Computed values

## In4GaP3Sb2 (R3m, #160), (11-20) slab, 6.4 Å thick
DFT-PBE results
remark: doubtful: it includes the strain energy of another functional's geometry
surface energy: 0.4 J/m2

## tetragonal silver indium diselenide, (1 1 0) slab, 8.8 Å thick
DFT-PBE results
ionization energy: 5.6 eV

## Cs2Pb2I5Br (I4/mmm, #139)
DFT-r2SCAN results
volume: 49 Å³/atom

## HfTiN2 (P4/mmm, #123)
DFT-PBE results
lattice constant a: 3.127 Å
lattice constant c: 4.414 Å

## Mg10InAs (Amm2, #38), neutral Mg vacancy (site 3 of 7), 36-site supercell
DFT-PBEsol results
density of states within about 0.4 eV of the Fermi level: 0.394 states/eV per atom

## MnZnTe2 (Pnnm), (001) surface, 8.3 Å film
DFT-PBE results
work function: 4.6 eV

## CeCu2SiGe (I4mm, #107), (1 0 0) slab, 4.1 Å thick
DFT-r2SCAN results
remark: doubtful: the cell isn't fully relaxed
density of states within about 0.2 eV of the Fermi level: 0.412 states/eV per atom
spin polarisation near the Fermi level: 23.08 %
largest spin moment on one atom: 1.040 μB

## SnGePAs (Cm, #8)
DFT-PBE results
density of states within about 0.4 eV of the Fermi level: 0.278 states/eV per atom

## Ni4As3Bi (Imm2, #44)
PET-OMat-S (machine-learned potential) results
remark: doubtful: it relaxed to a cell whose proportions differ from the given one's by over 8%
volume: 16 Å³/atom

## Hf2SnSiO8 (P-1, #2)
MACE-MPA-0 (machine-learned potential) results
remark: doubtful: the cell and its end members may not have kept one structure
energy of mixing from Sn3SiO8 and Hf3SiO8 in the R-3 structure: 6.389 meV/atom

## AgCuAl2 (P-6m2), (11-20) surface, 8.5 Å film
DFT-PBE results
work function: 4.1 eV

## silicon dioxide (I-4, #82), (1 1 0) slab, 6.3 Å thick
DFT-PBEsol results
ionization energy: 8.1 eV
expt.: SiO2 (amorphous): ionisation energy = 9.4 eV

## ScTiH4 (R-3m, #166), neutral Sc on the Ti site, 24-site supercell
DFT-PBEsol results
density of states within about 0.4 eV of the Fermi level: 0.281 states/eV per atom

## B2NP (P3m1, #156), (11-20) slab, 5.8 Å thick
PET-OMAD-S (machine-learned potential) results
surface energy: -0.1 J/m2

## scheelite-type barium tungstate (I41/a, #88)
TPSS results
remark: doubtful: it includes the strain energy of another functional's geometry
energy of formation: -2.6 eV/atom
expt.: formation enthalpy = -402 kcal/mol, or -2.91 eV/atom (298 K)

## AlCu (R-3m, #166), (11-20) slab, 7.0 Å thick
DFT (LDA) results
work function: 4.5 eV

## KMgBi, (100)-oriented film, about 7 Å thick, orientation given in the ordered crystal's axes, with indium in place of the outermost potassium
DFT-PBEsol results
mean distance to the nearest neighbour: 3.012 Å
height between the outermost atoms: 5.341 Å
distance from a replaced site to the nearest atom of the rest of the film: 3.305 Å

## NiMg (Pm-3m, #221), (1 1 0) slab, 6.4 Å thick
DFT-PBEsol results
calculated band gap: 0.0 eV

## PbCdS2 (R-3m, #166), (10-10) slab, 6.9 Å thick
PBE0@PBE results
calculated smallest direct gap: 2.718 eV

## Li6CdBr8 (Fm-3m)
r2SCAN+D3(BJ) results
remark: doubtful
hole mass (harmonic mean over directions): 1.203 m_e

## Ga2PAs (P2, #3), neutral Ga vacancy (site 4 of 4), 32-atom cell, μi = μi(pure element)
LAK results
remark: doubtful: it includes the strain energy of another functional's geometry
defect formation energy: 4.3 eV

## NbMoS4 (Cm, #8), two-dimensional crystal, 3-layer slab
revPBE results
density of states within about 0.2 eV of the Fermi level: 0.518 states/eV per atom

## GeSi11 (P-4m2)
DFT-PBEsol results
bulk modulus: 90 GPa

## LiMg2Sn (Cm, #8), (0 1 0) slab, 8.3 Å thick
DFT-PBEsol results
work function: 3.3 eV

## Sb4SSe3I4 (Pm, #6), neutral Se on the I site (site 3 of 4), 24-atom cell, μi = μi(pure element)
SevenNet-0+D3(BJ) (machine-learned potential) results
defect formation energy: 1.0 eV

## Ru3Ag (P4/mmm, #123)
PW91 results
remark: doubtful: it includes the strain energy of another functional's geometry
energy of formation: 0.4 eV/atom

## M'-type yttrium tantalate, Zr incorporated on the Y sublattice, site fraction 1/4
AM05 results
remark: doubtful: it includes the strain energy of another functional's geometry
substitution energy: 2.4 eV

## tetragonal AIS, Mg incorporated on the Ag sublattice, site fraction 1/8
DFT-r2SCAN results
substitution energy: -1.5 eV

## Ga5P2As3 (Imm2, #44), (1 0 0) slab, 7.9 Å thick
PBEsol+D3 results
remark: doubtful: the k-points may have missed a band edge, or a crossing of bands
calculated band gap: 1.1 eV
expt.: bulk GaAs0.6P0.4 (alloy, F-43m): band gap = 1.91 eV (300 K)

## ScInSe3 (P3m1, #156), two-dimensional crystal, 2-layer slab
DFT-r2SCAN results
remark: doubtful: the k-mesh, or the interpolation on it, may be too coarse
work function: 3.8 eV

## LuY2Ni3Sb3 (P3m1)
PET-OMat-S+D3(BJ) (machine-learned potential) results
shear modulus (Hill average): 70.12 GPa
Young's modulus (Hill average): 172.5 GPa
elastic constant C11: 198.1 GPa
elastic constant C12: 57.80 GPa
elastic constant C13: 65.68 GPa
elastic constant C33: 183.4 GPa

## HfZr3 (P-6m2, #187), (11-20) slab, 6.4 Å thick
DFT-PBEsol results
density of states within about 0.2 eV of the Fermi level: 1.440 states/eV per atom